{"compound": "MgZrPt4Ga2", "space_group": "Amm2", "system": "+3% biaxial strain in the (001) plane", "method": "PBEsol", "V/N [A^3/atom]": 16.6}
{"compound": "V2W2S5Te3", "space_group": "Pm", "method": "rev-vdW-DF2", "V/N [A^3/atom]": 20.8}
{"compound": "Mn-Pd-Ga compound Mn2Pd8Ga", "space_group": "C2/m", "method": "PET-OMat-S (machine-learned potential)", "remark": "not the ground state", "V/N [A^3/atom]": 15.2}
{"compound": "ruthenium platinum palladium silicide (RuPt2PdSi4)", "space_group": "Pm", "method": "LDA", "V/N [A^3/atom]": 14.3}
{"compound": "silver sodium zinc oxide (AgNaZn3O4)", "space_group": "Cm", "method": "MACE-MPA-0 (machine-learned potential)", "V/N [A^3/atom]": 13.5}
{"compound": "CuAsSe4", "space_group": "I41md", "method": "PET-OMAD-S (machine-learned potential)", "V/N [A^3/atom]": 21.8}
{"compound": "silver gold gallium sulfide (AgAuGa2S4)", "space_group": "P2221", "method": "PET-OMat-S+D3(BJ) (machine-learned potential)", "V/N [A^3/atom]": 21.1}
{"compound": "vanadium gallium carbide (V2GaC)", "space_group": "P63/mmc", "system": "+0.5% [1-100] uniaxial strain", "method": "PET-MAD-S 1.6 (machine-learned potential)", "V/N [A^3/atom]": 11.8}
{"compound": "PtGe3Ni2Si3", "space_group": "Amm2", "system": "pressure: 12 GPa", "method": "r²SCAN", "V/N [A^3/atom]": 13.6}
{"compound": "cubic TiLaO3", "space_group": "Pm-3m", "measured": "volume 12.05 Å³/atom (diffraction)", "method": "PBEsol", "V/N [A^3/atom]": 11.9}
{"compound": "lead tin selenide (PbSn5Se6)", "space_group": "C2/m", "method": "WC", "V/N [A^3/atom]": 27.3}
{"compound": "InSbSe2", "space_group": "C2/m", "method": "r²SCAN", "V/N [A^3/atom]": 30.5}